{"compound": "orthorhombic platinum silicide", "space_group": "Pnma, #62", "system": "uniaxial strain ε = +3% along [001]", "method": "LDA", "atomic volume [Å³/atom]": 15, "experimental value": "unstrained PtSi (Pnma): volume = 14.79 Å³/atom (diffraction)"}
{"compound": "monoclinic As5In6P", "space_group": "Cm, #8", "system": "-1.5% (100) biaxial strain", "method": "r²SCAN", "energy relative to the unstrained structure [meV per atom]": 3.323, "average in-plane stress (σ_xx + σ_yy)/2 (tensile > 0) [GPa]": -1.283}
{"compound": "AlIn3Sb2As2", "space_group": "Pm", "method": "PET-OMAD-S (machine-learned potential)", "VRH shear modulus G [GPa]": 23.42, "polycrystalline Young's modulus (Hill) [GPa]": 60.68}
{"compound": "tetragonal GeO8Zr3", "space_group": "I-42m, #121", "system": "uniaxial strain ε = +0.5% along [100]", "method": "rigid-ion Morse (force field)", "energy relative to the unstrained structure [meV per atom]": -23.04, "uniaxial normal stress (compression negative) [GPa]": -7.321}